Simulation summary

cubic CsBaIrH6 (F-43m) by PET-OMat-S+D3(BJ) (machine-learned potential) => E_form -0.51 eV per atom
tetragonal cadmium(II) selenide (CdSe) (P4_2/mnm) by optB88-vdW => V/N 31.2 Å³/atom [expt.: CdSe (P63mc): volume = 28.05 Å³/atom (diffraction)]
orthorhombic PtPdAg4 (Pmmm) by GGA-PBEsol (remark: without LO-TO splitting) => top zone-centre optical mode 193 1/cm
monoclinic Mg2Nb2Se7 (C2/m) by SevenNet-0 (machine-learned potential) => Hill shear modulus 12.54 GPa, VRH Young's modulus 33.35 GPa, Poisson's ratio (Voigt–Reuss–Hill average) 0.330, vL (polycrystal) 3.467 km s⁻¹, aggregate shear-wave velocity VS 1.746 km s⁻¹, Debye temperature from elastic constants 190.0 K
trigonal magnesium monoxide (MgO) (P3m1) by r²SCAN+D3(BJ)+SOC => V/N 11.7 Å³/atom [expt.: MgO (Fm-3m): volume = 9.33 Å³/atom (diffraction)]
Zr4SnPN2 (P-6m2) by r2SCAN meta-GGA => calculated density 6.909 g/cm³, average distance from each atom to its closest neighbor 2.438 Å, lattice parameter a 3.375 Å, c-axis lattice parameter 13.22 Å, mean distance between the zirconium site and the 3 closest atoms 2.302 Å
Rb2TaMnF6 (Fm-3m) by r2SCAN meta-GGA (remark: without LO-TO splitting) => top zone-centre optical mode 483 1/cm
rhombohedral Pb2HgSn2S5 (R-3m) by HSE06 hybrid DFT => electron band mass 0.19 m₀
MgSO4 (I-4) by MS2 => V/N 17.1 Å³/atom [expt.: MgSO4 (Pnma): volume = 11.35 Å³/atom (diffraction)]
HfNbAg (P4/nmm) by HSE06 hybrid DFT => V/N 19.0 Å³/atom
triclinic H2AlCl5 (P1) by rVV10 => minimum optical phonon frequency ω_min at the Γ point (imaginary modes negative) 49.46 1/cm
tetragonal K2PtF4 (P4/mmm) by PET-MAD-S 1.6 (machine-learned potential) => elastic modulus C44 11.45 GPa, Poisson's ratio (Voigt–Reuss–Hill average) 0.287, vL (polycrystal) 3.044 km s⁻¹, aggregate shear-wave velocity VS 1.664 km s⁻¹, Debye temperature from elastic constants 210.1 K